DFT results

* NbMo2Te6 (P-6m2, #187): r2SCAN+rVV10 (remark: doubtful: two programs disagree under rev-vdW-DF2) cell length c 21.89 Å
* MnRu2Ga (R-3m, #166), -1.5% biaxial strain in the (10-10) plane: r2SCAN cell length c 10.15 Å, density ρ 10.47 g/cm³, average nearest-neighbor distance 2.537 Å, shortest Ga–X distance (X in the first shell) 2.538 Å, first-shell Ga bond distance (max.) 2.593 Å, perpendicular strain ε⊥ along the (10-10) normal 0.982 %
* CS2 (Cmce, #64), -0.8% biaxial strain in the (001) plane: HSE06+D3 (remark: doubtful: two programs disagree under rVV10) cell length c 9.704 Å [measured: CS2 (Cmce): a = 6.344, b = 5.524, c = 8.997 Å (single crystal, 143 K, single-crystal X-ray diffraction, on the paper's own axes)]
* Ni2S3 (R-3): r2SCAN (remark: doubtful) cell length c 15.60 Å
* ScPb2TaO6 (P4/mbm, #127), -1% uniaxial strain along [100]: HSE06 cell length c 8.254 Å, density ρ 9.188 g/cm³, average nearest-neighbor distance 2.096 Å, shortest O–X distance (X in the first shell) 1.977 Å, first-shell O bond distance (max.) 2.150 Å, average strain perpendicular to the loading direction 0.288 %
* Fe5B2Si (I4/mcm), +1.6% uniaxial strain along [100]: r2SCAN cell length c 10.22 Å, density ρ 6.872 g/cm³, average nearest-neighbor distance 2.103 Å, shortest B–X distance (X in the first shell) 1.851 Å, first-shell B bond distance (max.) 2.255 Å, average strain perpendicular to the loading direction -0.485 % [measured: unstrained Fe5B2Si (tetragonal Cr5B3-type, I4/mcm): a = 5.556, c = 10.348 Å (X-ray powder diffraction)]
* Ta8Ru (I4/mmm, #139), -3% biaxial strain in the (100) plane: r2SCAN cell length c 3.151 Å, density ρ 16.77 g/cm³, average nearest-neighbor distance 2.785 Å, shortest Ta–X distance (X in the first shell) 2.766 Å, first-shell Ta bond distance (max.) 3.447 Å, perpendicular strain ε⊥ along the (100) normal 3.512 %
* PbSnTe2 (P4/mmm), -2.25% biaxial strain in the (001) plane: r2SCAN cell length c 6.478 Å, density ρ 7.485 g/cm³, average nearest-neighbor distance 3.154 Å, shortest Pb–X distance (X in the first shell) 3.154 Å, first-shell Pb bond distance (max.) 3.239 Å, perpendicular strain ε⊥ along the (001) normal 0.128 %
* Rh4CuAl3 (R-3m, #166), +1% uniaxial strain along [1-100]: r2SCAN cell length c 20.54 Å, density ρ 8.799 g/cm³, average nearest-neighbor distance 2.545 Å, shortest Al–X distance (X in the first shell) 2.527 Å, first-shell Al bond distance (max.) 3.015 Å, average strain perpendicular to the loading direction -0.277 %
* K4HgP2 (R-3m, #166), -0.5% biaxial strain in the (11-20) plane: r2SCAN cell length c 27.00 Å, density ρ 2.798 g/cm³, average nearest-neighbor distance 2.902 Å, shortest P–X distance (X in the first shell) 2.392 Å, first-shell P bond distance (max.) 2.392 Å, perpendicular strain ε⊥ along the (11-20) normal 0.306 % [measured: unstrained K4HgP2 (R-3m): a = 5.671, c = 26.977 Å (diffraction)]
* NaHCl2 (Pnnm): HSE06 (remark: doubtful: two programs disagree under PBEsol) cell length c 4.207 Å
* Ti4WCu3 (P4/mmm, #123), -4.5% biaxial strain in the (100) plane: r2SCAN cell length c 11.60 Å, density ρ 8.107 g/cm³, average nearest-neighbor distance 2.663 Å, shortest Cu–X distance (X in the first shell) 2.639 Å, first-shell Cu bond distance (max.) 3.343 Å, perpendicular strain ε⊥ along the (100) normal 6.748 %